DFT results

Sc2TiSiO7 in Cm
functional: WC
calculated direct band gap: 4.192 eV

La₂Si₃N₄O₃ in P4̄2₁m, tetragonal, (100) face, 7.8 Å film
functional: r²SCAN
calculated direct band gap: 2.132 eV

HfSnO4 in P21/c, (010) surface, 9.6 Å film
functional: GGA-PBE
calculated direct band gap: 2.447 eV

moganite (silica), (001) face, 13.7 Å film
functional: r²SCAN
calculated direct band gap: 2.652 eV
measured: bulk SiO2 (P42/mnm): optical gap = 8.75 eV (single crystal, 290 K, optical absorption threshold)